Calculated properties

LaYAl2O6 (R32) by r²SCAN -> theoretical bandgap 5.1 eV
Ta₇Mo (#166), uniaxial strain ε = +1.2% along [11̄00] by r²SCAN -> theoretical bandgap 0.0 eV
elemental phosphorus (#205), at 1.5 gigapascals by HSEsol -> theoretical bandgap 0.0 eV; vs expt.: P (black phosphorus, Cmce) at ambient pressure: band gap = 0.3 eV (direct)
CsICl6 (R-3) by PBEsol -> theoretical bandgap 2.4 eV
CoPSiO (Pmc21) by vdW-DF2 -> theoretical bandgap 0.0 eV
Pt₆CuSb (#123), ordered P4/mmm structure with 67% unlike-atom pairs by HSE06 -> theoretical bandgap 0.0 eV
Rh2O3(II)-type iron sesquioxide (#60), biaxially strained by -1.5% in the (100) plane by HSE06 -> theoretical bandgap 2.1 eV; vs expt.: unstrained Fe2O3 (α): band gap = 2.2 eV (300 K, indirect)
Ca₃Y₂MoO₉ (#164) by PBEsol -> theoretical bandgap 2.0 eV
Ca₂Ag₇AuP₄ (#6) by HSE06 -> theoretical bandgap 0.0 eV
tellurium(VI) oxide (#114) by TPSSh -> theoretical bandgap 1.3 eV; vs expt.: TeO3 (R-3c): optical gap = 3.1 eV (at an unstated temperature, by diffuse reflectance)
NbZn₄ (#166), fixed NbAu₄ cell by HSE06 -> theoretical bandgap 0.0 eV
orthorhombic mercury oxide, uniaxial strain ε = -1.5% along [100] by LDA -> theoretical bandgap 1.1 eV; vs expt.: unstrained HgO (Pnma): band gap = 2.2 eV (at an unstated temperature)